At the PET-OMat-S (machine-learned potential) level, orthorhombic Ir6Zn3ZrAl2 (#71) (-1.5% (100) biaxial strain) (remark: without LO-TO splitting) shows a highest phonon wavenumber at q = 0 (without LO–TO splitting) of 342 cm^-1.
At the GGA-PBEsol level, Pb2Hg4STe5 (P3m1) (on the lattice of Cd2Hg4STe5) (remark: without LO-TO splitting) shows a highest phonon wavenumber at q = 0 (without LO–TO splitting) of 190 cm^-1.
According to r²SCAN, MoSi2-type HfPd2 (remark: without LO-TO splitting) has a highest phonon wavenumber at q = 0 (without LO–TO splitting) of 190 cm^-1.
According to GGA-PBEsol, rhombohedral AlBN2 (#160) (at p = 3 GPa) (remark: without LO-TO splitting) has a highest phonon wavenumber at q = 0 (without LO–TO splitting) of 1034 cm^-1.
At the DFT-LDA level, hexagonal BaCaAs2 (#187) ([1-100] axis strained uniaxially by +2%) (remark: without LO-TO splitting) shows a highest phonon wavenumber at q = 0 (without LO–TO splitting) of 228 cm^-1.
According to PET-OMAD-S (machine-learned potential), Hf2ScN (P63/mmc) (+1.2% uniaxial strain along [11-20]) (remark: without LO-TO splitting) has a highest phonon wavenumber at q = 0 (without LO–TO splitting) of 505 cm^-1.
At the vdW-DF-C09 level, hcp Ni (#194) (remark: without LO-TO splitting) shows a highest phonon wavenumber at q = 0 (without LO–TO splitting) of 322 cm^-1.
At the GGA-PBEsol level, delafossite LaCuO2 (R-3m) (-2.4% biaxial strain in the (0001) plane) (remark: without LO-TO splitting) shows a highest phonon wavenumber at q = 0 (without LO–TO splitting) of 653 cm^-1. As measured, unstrained LaCuO2 (3-layer polytype, R-3m) has a highest zone-centre phonon of 652 cm⁻¹ (powder, Raman).
According to r²SCAN, trigonal In3AlP2As2 (#156) ([1-100] axis strained uniaxially by -1.5%) (remark: without LO-TO splitting) has a highest phonon wavenumber at q = 0 (without LO–TO splitting) of 378 cm^-1.
According to HSE, monoclinic Cu3Ni2 (#12) (remark: without LO-TO splitting) has a highest phonon wavenumber at q = 0 (without LO–TO splitting) of 258 cm^-1.
According to r²SCAN, cubic SrAg5 (#216) (at p = 2 GPa) (remark: without LO-TO splitting) has a highest phonon wavenumber at q = 0 (without LO–TO splitting) of 227 cm^-1.
At the SevenNet-0 (machine-learned potential) level, hexagonal Ca2PtAuP2 (#187) (remark: without LO-TO splitting) shows a highest phonon wavenumber at q = 0 (without LO–TO splitting) of 298 cm^-1.
At the MACE-MPA-0 (machine-learned potential) level, trigonal KRhTe2 (#164) (remark: without LO-TO splitting) shows a highest phonon wavenumber at q = 0 (without LO–TO splitting) of 183 cm^-1.
According to HSE, orthorhombic BaZnIn2Ge (#44) (remark: without LO-TO splitting) has a highest phonon wavenumber at q = 0 (without LO–TO splitting) of 190 cm^-1.
According to GGA-PBEsol, orthorhombic InGa2P2Sb (#44) (remark: doubtful: differences from other cells or methods may come from unequal k-meshes, smearings or other settings; without LO-TO splitting) has a highest phonon wavenumber at q = 0 (without LO–TO splitting) of 328 cm^-1.
At the GGA-PBEsol level, monoclinic Hg3BiClI2 (#6) (remark: without LO-TO splitting) shows a highest phonon wavenumber at q = 0 (without LO–TO splitting) of 199 cm^-1.